Calculated properties

RuGe (space group Pm$\bar{3}$m) was studied in GGA-PBE, where its bulk modulus B$_{0}$ equals 212 GPa.

Within DFT-LDA, AgMo$_{3}$ (space group Pm$\bar{3}$m) is found to have a bulk modulus B$_{0}$ of 261 GPa.

WTiO$_{4}$ (space group Cmmm) was studied in GGA-PBE, where its bulk modulus B$_{0}$ equals 238 GPa.

Within PET-OMat-S (machine-learned potential), TiNiSi (space group P$\bar{6}$2m) is found to have a bulk modulus B$_{0}$ of 166 GPa.

Within MACE-MPA-0 (machine-learned potential), ordered In$_{0.5}$Al$_{0.5}$As$_{0.5}$Sb$_{0.5}$ (space group Pmm2) (lattice fixed to that of InGaAsSb) is found to have a bulk modulus B$_{0}$ of 49 GPa.

ordered Ge$_{0.9}$Si$_{0.1}$ (space group R3m) was studied in GFN1-xTB (tight binding), where its bulk modulus B$_{0}$ equals 69 GPa.

Fe2Ni3 (space group R-3m) was studied in EAM (force field), where its bulk modulus B$_{0}$ equals 187 GPa.

beta-Co was studied in PBE+rVV10L, where its bulk modulus B$_{0}$ equals 221 GPa. Experimentally, Co (Fm-3m) has a bulk modulus of 187 GPa (fcc).

ordered CuInS$_{0.5}$Se$_{1.5}$ (space group C2) was studied in PET-MAD-S 1.6 (machine-learned potential), where its bulk modulus B$_{0}$ equals 61 GPa.

Mo$_{4}$AlSe$_{8}$ (space group F$\bar{4}$3m) was studied in MACE-MPA-0 (machine-learned potential), where its bulk modulus B$_{0}$ equals 83 GPa.

CsCl-type LaAg (space group Pm-3m) was studied in GGA-PBEsol, where its bulk modulus B$_{0}$ equals 57 GPa. Experiment gives LaAg (Pm-3m) a bulk modulus of 48.9 GPa (270 K, from measured elastic constants).

Within PBE+D3(BJ), NbSSe (space group R3m) is found to have a bulk modulus B$_{0}$ of 55 GPa.

MgTl2C2 (space group P-3m1) was studied in PET-OMAD-S (machine-learned potential), where its bulk modulus B$_{0}$ equals 62 GPa.

zinc blende TiC was studied in RPBE, where its bulk modulus B$_{0}$ equals 162 GPa. As measured, TiC (rock-salt, Fm-3m) has a bulk modulus of 242 GPa.

Within MEAM (force field), Co$_{3}$Pd (space group Imm2) is found to have a bulk modulus B$_{0}$ of 275 GPa.

HfSnTe2Se2 (space group C2) was studied in PET-MAD-S 1.6+D3(BJ) (machine-learned potential), where its bulk modulus B$_{0}$ equals 15 GPa.

Within SevenNet-l3i5+D3(BJ) (machine-learned potential), NaCl-type SrSe is found to have a bulk modulus B$_{0}$ of 46 GPa. Measurements on it find a bulk modulus of 46.7 GPa (298 K, isothermal).

Within PBEsol+D3(BJ), vacancy-ordered double perovskite Cs$_{2}$PbCl$_{6}$ is found to have a bulk modulus B$_{0}$ of 17 GPa.

Within PET-OMAD-S (machine-learned potential), BiNb2SbS4 (space group P-3m1) is found to have a bulk modulus B$_{0}$ of 82 GPa.

Na3As (space group P63/mmc) was studied in PET-OMAD-S (machine-learned potential), where its bulk modulus B$_{0}$ equals 23 GPa. As measured, Na3As (P63/mmc) has a bulk modulus of 24.5 GPa (α).

MnZn$_{5}$O$_{6}$ (space group P3m1) was studied in rigid-ion Morse (force field), where its bulk modulus B$_{0}$ equals 137 GPa.

Al$_{5}$NP$_{3}$As (space group Imm2) was studied in GFN1-xTB (tight binding), where its bulk modulus B$_{0}$ equals 72 GPa.

Within SevenNet-l3i5 (machine-learned potential), Hf$_{5}$CN$_{4}$ (space group R$\bar{3}$m) is found to have a bulk modulus B$_{0}$ of 256 GPa.

Au$_{3}$Sb$_{4}$Sn$_{2}$ (space group P$\bar{3}$m1) was studied in GGA-PBEsol, where its bulk modulus B$_{0}$ equals 79 GPa.

Within PBE+D3(BJ), MgLiSn (space group F$\bar{4}$3m) is found to have a bulk modulus B$_{0}$ of 36 GPa.

Within PET-OMAD-S+D3(BJ) (machine-learned potential), ordered AlTe$_{0.5}$Se$_{0.25}$S$_{0.25}$ (space group P3m1) is found to have a bulk modulus B$_{0}$ of 35 GPa.

Within SevenNet-0 (machine-learned potential), Ag$_{2}$AuSn (space group Pmm2) is found to have a bulk modulus B$_{0}$ of 75 GPa.

Li$_{3}$TiAl$_{2}$O$_{6}$ (space group C2/m) was studied in PET-OMat-S (machine-learned potential), where its bulk modulus B$_{0}$ equals 133 GPa.

Within revPBE, ordered Sc$_{0.5}$In$_{0.5}$N (space group R$\bar{3}$m) is found to have a bulk modulus B$_{0}$ of 170 GPa.

Within MACE-MPA-0 (machine-learned potential), Hf$_{2}$ZrNb$_{3}$N$_{6}$ (space group P3m1) is found to have a bulk modulus B$_{0}$ of 284 GPa.

NiO (space group R$\bar{3}$m) was studied in PET-OMat-S (machine-learned potential), where its bulk modulus B$_{0}$ equals 178 GPa. Experimentally, it has a bulk modulus of 170.99 GPa (trigonal, single crystal, 296 K, isothermal, Hill average, ultrasonic pulse).

Within r2SCAN+rVV10, SnWS$_{2}$Se$_{2}$ (space group P3m1) is found to have a bulk modulus B$_{0}$ of 42 GPa.